Calculated properties

N$_{2}$Sr$_{6}$Te$_{3}$ (space group R-3c, rhombohedral)
functional: HSE06
computed E$_{g}$: 2.50 eV

BaO$_{6}$PdRh (space group P312, trigonal)
functional: HSE06
computed E$_{g}$: 1.01 eV

InMg$_{2}$Y$_{3}$ (space group P-3m1, trigonal)
functional: r²SCAN
computed E$_{g}$: 0.00 eV

C$_{4}$H$_{9}$N (space group P2$_{1}$/c, monoclinic)
functional: r2SCAN+rVV10
computed E$_{g}$: 4.49 eV

CrGeV$_{2}$ (space group P4$_{2}$/mmc, tetragonal)
functional: r²SCAN
computed E$_{g}$: 0.00 eV

MgRhV (space group P4/nmm, tetragonal)
functional: r²SCAN
computed E$_{g}$: 0.00 eV

CmSb$_{3}$O$_{9}$ (space group Cmcm, orthorhombic)
functional: HSE06
computed E$_{g}$: 3.34 eV

Br$_{3}$CoLi (space group Ama2, orthorhombic)
functional: r2SCAN+U+rVV10
computed E$_{g}$: 2.94 eV

FeNa$_{4}$O$_{6}$Pt (space group C2, monoclinic)
functional: HSE06
computed E$_{g}$: 0.51 eV

Rb4(O2)3 (space group Fdd2)
functional: HSE06
computed E$_{g}$: 0.00 eV

V4Cr2Ga3N3 (space group C2/c)
functional: HSE06
computed E$_{g}$: 0.00 eV

Ba$_{3}$O$_{9}$Y$_{4}$ (space group R32, rhombohedral)
functional: HSE06
computed E$_{g}$: 4.79 eV
experiment: Ba3O9Y4 (R3): band gap 5.59 eV (powder, diffuse reflectance)

Fe$_{3}$W (space group Immm, orthorhombic)
functional: HSE06
computed E$_{g}$: 0.00 eV

Ca$_{2}$Mg$_{2}$Zn (space group Cmc2$_{1}$, orthorhombic)
functional: r²SCAN
computed E$_{g}$: 0.00 eV

AlBCu$_{2}$S$_{4}$ (space group I-4, tetragonal)
functional: HSE06
computed E$_{g}$: 3.00 eV

Br$_{8}$Cs$_{3}$Rb$_{3}$V (space group R-3m, rhombohedral)
functional: HSE06
computed E$_{g}$: 3.54 eV

C$_{12}$H$_{11}$FO$_{4}$S (space group P-1, triclinic)
functional: HSE06
computed E$_{g}$: 4.50 eV

C14H18O4 (space group P21)
functional: HSE06
computed E$_{g}$: 4.37 eV

KZnSF (space group P63mc)
functional: HSE06
computed E$_{g}$: 3.88 eV

KN$_{5}$ (space group Pnma, orthorhombic)
functional: HSE06
computed E$_{g}$: 7.50 eV

H$_{6}$KPbRh (space group F-43m, cubic)
functional: HSE06
computed E$_{g}$: 2.82 eV

CaPd$_{3}$ (space group Pm-3m, cubic)
functional: r²SCAN
computed E$_{g}$: 0.00 eV

Ag$_{2}$F$_{8}$HfRb (space group C2/m, monoclinic)
functional: HSE06
computed E$_{g}$: 0.95 eV

F$_{7}$K$_{2}$RbZr (space group Cm, monoclinic)
functional: HSE06
computed E$_{g}$: 8.43 eV

Br$_{8}$Na$_{2}$NpTl (space group P2/m, monoclinic)
functional: r2SCAN+rVV10
computed E$_{g}$: 0.00 eV

BaClFMnO$_{4}$P (space group P2$_{1}$/c, monoclinic)
functional: HSE06
computed E$_{g}$: 2.57 eV

BiS$_{5}$SnSr$_{2}$ (space group Cmc2$_{1}$, orthorhombic)
functional: HSE06
computed E$_{g}$: 0.00 eV

Ag$_{2}$Rb$_{2}$Te$_{4}$V (space group C222, orthorhombic)
functional: HSE06
computed E$_{g}$: 0.73 eV

TaZn$_{5}$Zr$_{4}$ (space group P4/mmm, tetragonal)
functional: r²SCAN
computed E$_{g}$: 0.00 eV

Na4CeIn3S8 (space group R-3m)
functional: HSE06
computed E$_{g}$: 2.00 eV

NaCuAsO4 (space group P21/c)
functional: HSE06
computed E$_{g}$: 3.82 eV

La5Ag2Au5 (space group C2/m)
functional: r²SCAN
computed E$_{g}$: 0.00 eV